Calculated properties

Task: estimate the r²SCAN result for BNaS4Ta3 (Pm) (treated as non-magnetic).
Answer: average volume per atom 18.5 Å³/atom

Q: What does r2SCAN+D4 give for H2O3Se (P212121)?
A: The average volume per atom is 11.1 Å³/atom.

Measurements on NaZnSb (P4/nmm) find a volume of 24.61 Å³/atom (diffraction).
Q: What does GGA-PBE give for NaZnSb (sodium zinc antimonide) (P4/nmm)?
A: The average volume per atom is 25.0 Å³/atom.

Task: estimate the r2SCAN+rVV10 result for Fe5Na3O8 (P-4).
Answer: average volume per atom 12.5 Å³/atom

Q: What does r2SCAN+rVV10 give for BaSb2Zn (I4/mmm)?
A: The average volume per atom is 29.7 Å³/atom.

When MgMoO4 (C2/m) is measured, the volume is 13.23 Å³/atom (293 K, diffraction).
Task: estimate the HSE result for MgMoO4 (magnesium molybdate) (F-43m).
Answer: average volume per atom 25.7 Å³/atom

Experiment gives CrLiO4Rb (P63) a volume of 16.89 Å³/atom (diffraction).
Q: What does r²SCAN give for CrLiO4Rb (P31c)?
A: The average volume per atom is 16.4 Å³/atom.

Task: estimate the r2SCAN+rVV10 result for AsCsO3 (Pbcm).
Answer: average volume per atom 18.4 Å³/atom